When Sn$_{2}$K$_{2}$PSb (space group P3m1, No. 156) is calculated with DFT-PBEsol, the lowest ω$_{opt}$(Γ) (< 0 if imaginary) is 36.29 cm-1. In experiments on unstrained ZnTe (P63mc), the volume is 27.59 Å³/atom (diffraction). We ran DFT-PBEsol on wurtzite ZnTe (space group P63mc) (-1.2% biaxial strain in the (0001) plane) and found that its volume per atom is 27.5 Å^3/atom.